[r2SCAN meta-GGA] orthorhombic NbAg2SbO6 in Imma, no. 74: volume = 13.9 Å³/atom
[r²SCAN+rVV10] tetragonal chromium diiodide (CrI2) in I4_1/amd, no. 141: volume = 33.2 Å³/atom; vs experimental value: CrI2 (Cmc21): volume = 33.43 Å³/atom (diffraction)